Within HSE, tetragonal HfZrZnIn (space group P4mm, No. 99) is found to have a calculated band gap of 0.00 eV. Within mTASK, monoclinic Lu2AlGaN4 (space group C2/m, No. 12) (on the lattice of Sc2AlGaN4) is found to have a calculated band gap of 1.66 eV. Within HSE12s, orthorhombic TiTa2C2 (space group Immm, No. 71) is found to have a calculated band gap of 0.00 eV. Within BEEF-vdW, trigonal NaInSe2 (space group P-3m1, No. 164) is found to have a calculated band gap of 0.91 eV. Within HSE, cubic ZnRh2 (space group Fd-3m, No. 227) is found to have a calculated band gap of 0.00 eV. Within HSE, Sr2LaTaSe6 (space group R-3) is found to have a calculated band gap of 1.44 eV. Within DFT-LDA, tetragonal SnSi6C (space group P-42m, No. 111) (+2.4% biaxial strain in the (001) plane, other dimensions held) is found to have a calculated band gap of 0.00 eV. TiAl2Si (space group Cmcm) (on the lattice of ZrAl2Si) was studied in HSE, where its calculated band gap equals 0.00 eV. CdZnGeO4 (space group Pmc21) was studied in HSE (remark: doubtful: it relaxed to a cell whose proportions differ from the given one's by over 8%), where its calculated band gap equals 2.05 eV. Within HSE03, ZnZrO3 (space group Pnma) is found to have a calculated band gap of 4.60 eV. Within WC, rhombohedral NaAu2AlF6 (space group R-3, No. 148) is found to have a calculated band gap of 0.66 eV. Within GW (G0W0@r2SCAN), tetragonal Li2PbGeS4 (space group I-42m, No. 121) (remark: doubtful: the result may have an error that comes from the set-up or the analysis) is found to have a calculated band gap of 3.05 eV. Measurements on it find an optical gap of 2.41 eV (reported as an indirect gap, at an unstated temperature).